Computed values

According to r2SCAN+D4, TlAg3O2 (R-3m) (at 7.5 GPa) has a DOS near E_F (about ±0.2 eV) of 0.041 states/eV per atom.
At the PBE+D3(BJ) level, NbMoS4 (#187) (uniaxial [11-20] strain of -0.75%) shows an average strain perpendicular to the loading direction of 0.138 %.
According to optB88-vdW, HfTa4NbC6 (P3m1) has an average volume per atom of 11.5 Å3/atom.
At the DFT-HSE06 level, lanthanum orthotantalate (#115) shows a theoretical electronic band gap of 3.52 eV.
According to DFT-PBEsol, CoNb3S6 (#182) (under biaxial strain of +3% in the (0001) plane) has a relative change in the (0001) interplanar spacing of -1.611 %.
At the PW91 level, TaNb2CO2 (Cm) (+0.5% uniaxial strain along [010]) shows a DOS near E_F (about ±0.2 eV) of 0.515 states/eV per atom.
At the DFT-HSE06 level, demicheleite-(Cl) (bismuth thiochloride) (at 1.5 GPa) shows a theoretical direct band gap of 2.570 eV. Measurements on BiSCl (Pnma) at ambient pressure find a band gap of 1.9 eV (powder).
According to DFT-r2SCAN, TlBr (Cmcm) (remark: doubtful) has a b of 12.46 Å.